Simulation summary

LaAcS4 (space group Cm) / r2SCAN+rVV10 / V/N 27 Å^3/atom
NbSiP (space group P4/nmm) / DFT (r2SCAN) / V/N 15 Å^3/atom
BaPt2Bi2 (space group P21/m) / r2SCAN+rVV10 / V/N 26 Å^3/atom
MoNi6Au (space group P4/mmm) / DFT (r2SCAN) / V/N 12 Å^3/atom
CdPdBr5 (space group C2/c) / r2SCAN+rVV10 / V/N 28 Å^3/atom
Sr2Au4GaSi3 (space group P-4m2) / DFT (r2SCAN) / V/N 20 Å^3/atom
NaAgCrCl6 (space group C2) / r2SCAN+U / V/N 24 Å^3/atom
SrCuCrS3 (space group Cmcm) / DFT (r2SCAN) / V/N 19 Å^3/atom
CaCeI6 (space group C2/c) / r2SCAN+rVV10 / V/N 43 Å^3/atom
C14H28N2O6 (space group P-1) / r2SCAN+rVV10 / V/N 8 Å^3/atom
BaTiO3 (space group P-3m1) / DFT (r2SCAN) / V/N 13 Å^3/atom [measured: BaTiO3 (R3m): volume = 12.84 Å³/atom (diffraction)]
Ag3Bi (space group Pmmn) / DFT (r2SCAN) / V/N 21 Å^3/atom
ordered Zr0.2Ti0.8Co (space group P4/mmm) / DFT (r2SCAN) / V/N 14 Å^3/atom
C16H12FNO3 (space group P-1) / r2SCAN+rVV10 / V/N 9 Å^3/atom
FeAl3Si2 (space group Pbcn) / DFT (r2SCAN) / V/N 14 Å^3/atom
CaAu12 (space group I4/mmm) / DFT (r2SCAN) / V/N 19 Å^3/atom